{"formula": "SbF3", "sg": "Cm, monoclinic", "xc": "PBE+D3", "net magnetic moment μ [μB/atom]": 0.00}
{"formula": "KTl5S3", "sg": "Pnma, orthorhombic", "xc": "r2SCAN+rVV10", "ρ [g/cc]": 7.24, "E_hull (compound itself excluded from the hull) [meV per atom]": 7, "E_coh [eV atom⁻¹]": 3.00}
{"formula": "Co2Ni2Zn", "sg": "I4/mmm, tetragonal", "xc": "PBEsol", "net magnetic moment μ [μB/atom]": 0.00}
{"formula": "CoAsS", "sg": "P21/c, monoclinic", "xc": "PBE", "net magnetic moment μ [μB/atom]": 0.00}
{"formula": "LuCo3Ge2", "sg": "P6/mmm, hexagonal", "xc": "r2SCAN", "net magnetic moment μ [μB/atom]": 0.00}
{"formula": "NiTc2O8", "sg": "C2/c, monoclinic", "xc": "a test of r2SCAN's magnetic order (no splitting calculated)", "mean altermagnetic spin-splitting energy calculated with the HSE06 hybrid functional [eV]": 0.000}
{"formula": "YbZrF6", "sg": "Fm-3m, cubic", "xc": "r2SCAN", "remark": "without LO-TO splitting", "highest Γ-point phonon frequency [1/cm]": 564}
{"formula": "CsMgF3", "sg": "P63/mmc", "xc": "r2SCAN0", "ΔEf [eV atom⁻¹]": -3.55}
{"formula": "FeCrF6", "sg": "R-3, rhombohedral", "xc": "PBE0", "calculated direct band gap [eV]": 4.72, "ρ [g/cc]": 3.57}
{"formula": "ThFe2P2", "sg": "I4/mmm, tetragonal", "xc": "r2SCAN", "ρ [g/cc]": 8.79, "E_hull (compound itself excluded from the hull) [meV per atom]": 40, "E_coh [eV atom⁻¹]": 5.27, "total density of states (TDOS) at EF [per eV per atom]": 0.40}
{"formula": "Tl3SnCl5", "sg": "C2/m, monoclinic", "xc": "r2SCAN+rVV10", "volume [Å3/atom]": 28.6}
{"formula": "trigonal Bi2Ge2Te5", "observed": "formation enthalpy -210 kJ/mol (powder, 298 K, EMF of concentration cells)", "xc": "r2SCAN+D4", "ΔEf [eV atom⁻¹]": -0.14}
{"formula": "Cu2SiS3", "sg": "Imm2, orthorhombic", "observed": "Cu2SiS3 (Cc): band gap 2.56 eV (powder)", "xc": "r2SCAN", "calculated direct band gap [eV]": 0.45}
{"formula": "MnSc2Se4", "sg": "Cmmm", "xc": "r2SCAN+rVV10", "calculated VBM–CBM gap [eV]": 0.00}
{"formula": "LiMoGa2", "sg": "Fm-3m, cubic", "case": "spin-paired calculation", "xc": "r2SCAN", "calculated VBM–CBM gap [eV]": 0.00}
{"formula": "EuMg2In5", "sg": "P4/mmm, tetragonal", "xc": "PBE", "volume [Å3/atom]": 25.3}